Calculated properties

orthorhombic Sr2InAlO5 (Cmc2_1, no. 36)
functional: r2SCAN meta-GGA
remark: without LO-TO splitting
top optical phonon: 804 cm⁻¹

triclinic CdCON2H4Cl2 (P-1, no. 2)
functional: r2SCAN+rVV10
remark: without LO-TO splitting
top optical phonon: 3621 cm⁻¹

double perovskite Sr2LuIrO6
functional: r2SCAN meta-GGA
remark: without LO-TO splitting
top optical phonon: 775 cm⁻¹

Mn2FeCr3O8 (R-3m)
functional: r2SCAN+U
remark: without LO-TO splitting
top optical phonon: 664 cm⁻¹

BaZn(BO3)F (P-6)
functional: r2SCAN meta-GGA
remark: without LO-TO splitting
top optical phonon: 1252 cm⁻¹

β-PrZnPO
functional: r2SCAN meta-GGA
remark: without LO-TO splitting
top optical phonon: 430 cm⁻¹

tetragonal K3MnH5 (I4/mcm, no. 140)
functional: r2SCAN meta-GGA
remark: without LO-TO splitting
top optical phonon: 1434 cm⁻¹

GeS (P212121)
functional: r2SCAN meta-GGA
remark: without LO-TO splitting
top optical phonon: 316 cm⁻¹

tetragonal MgCdGe2P4 (I-4, no. 82)
functional: r2SCAN meta-GGA
remark: without LO-TO splitting
top optical phonon: 384 cm⁻¹

monoclinic LaP5 (P2_1/m, no. 11)
functional: r2SCAN meta-GGA
remark: without LO-TO splitting
top optical phonon: 498 cm⁻¹

rhombohedral MgNiFe4O8 (R3m, no. 160)
functional: r2SCAN+U
remark: without LO-TO splitting
top optical phonon: 681 cm⁻¹

rhombohedral BaFe2O(BO3)2 (R32, no. 155)
functional: r2SCAN+U
remark: without LO-TO splitting
top optical phonon: 1234 cm⁻¹

orthorhombic Y2VO5 (P2_12_12_1, no. 19)
functional: r2SCAN+U
remark: has imaginary modes; without LO-TO splitting
top optical phonon: 785 cm⁻¹

rhombohedral Y6UO12 (R-3, no. 148)
functional: r2SCAN meta-GGA
remark: without LO-TO splitting
top optical phonon: 729 cm⁻¹

orthorhombic Cs5Br4Cl (Immm, no. 71)
functional: r2SCAN+rVV10
remark: without LO-TO splitting
top optical phonon: 123 cm⁻¹

tetragonal Sr6(BP4O16)(PO4) (I-4c2, no. 120)
functional: r2SCAN meta-GGA
remark: without LO-TO splitting
top optical phonon: 1205 cm⁻¹

monoclinic CaZn2(O2)(PO4)2 (C2/c, no. 15)
functional: r2SCAN meta-GGA
remark: without LO-TO splitting
top optical phonon: 1611 cm⁻¹

triclinic C3BiH9 (P-1, no. 2)
functional: r2SCAN+rVV10
remark: without LO-TO splitting
top optical phonon: 3146 cm⁻¹

orthorhombic Ga5P3Se3 (Pmm2, no. 25)
functional: r2SCAN meta-GGA
remark: without LO-TO splitting
top optical phonon: 387 cm⁻¹

orthorhombic ZrGa2 (Cmmm, no. 65)
functional: r2SCAN meta-GGA
remark: without LO-TO splitting
top optical phonon: 245 cm⁻¹

hexagonal KZn4SbO7 (P6_3mc, no. 186)
functional: r2SCAN meta-GGA
remark: without LO-TO splitting
top optical phonon: 700 cm⁻¹

portlandite (Ca(OH)2)
functional: r2SCAN+rVV10
remark: without LO-TO splitting
top optical phonon: 3790 cm⁻¹
lab value: highest zone-centre phonon 3640 cm⁻¹ (portlandite, powder, FTIR transmittance in KBr pellet)

triclinic RbZnBP2O8 (P-1, no. 2)
functional: r2SCAN meta-GGA
remark: without LO-TO splitting
top optical phonon: 1191 cm⁻¹

CaZrRuO6 (P-31c)
functional: r2SCAN meta-GGA
remark: without LO-TO splitting
top optical phonon: 691 cm⁻¹

Cr2As (P4/nmm)
functional: r2SCAN meta-GGA
remark: without LO-TO splitting
top optical phonon: 270 cm⁻¹

rhombohedral MgIn2Se4 (R-3m, no. 166)
functional: r2SCAN+rVV10
remark: without LO-TO splitting
top optical phonon: 273 cm⁻¹

tetragonal BaPr2CuO5 (P4/mbm, no. 127)
functional: r2SCAN meta-GGA
remark: without LO-TO splitting
top optical phonon: 643 cm⁻¹

hexagonal Ho3CuSiS7 (P6_3, no. 173)
functional: r2SCAN meta-GGA
remark: without LO-TO splitting
top optical phonon: 561 cm⁻¹

rhombohedral MgB9N (R-3m, no. 166)
functional: r2SCAN meta-GGA
remark: without LO-TO splitting
top optical phonon: 1210 cm⁻¹

monoclinic CsPbVO4 (P2_1/m, no. 11)
functional: r2SCAN meta-GGA
remark: without LO-TO splitting
top optical phonon: 878 cm⁻¹

monoclinic CuAu2F8 (P2_1/c, no. 14)
functional: r2SCAN meta-GGA
remark: without LO-TO splitting
top optical phonon: 629 cm⁻¹

Na5TbMo4O16 (I41/a)
functional: r2SCAN meta-GGA
remark: without LO-TO splitting
top optical phonon: 935 cm⁻¹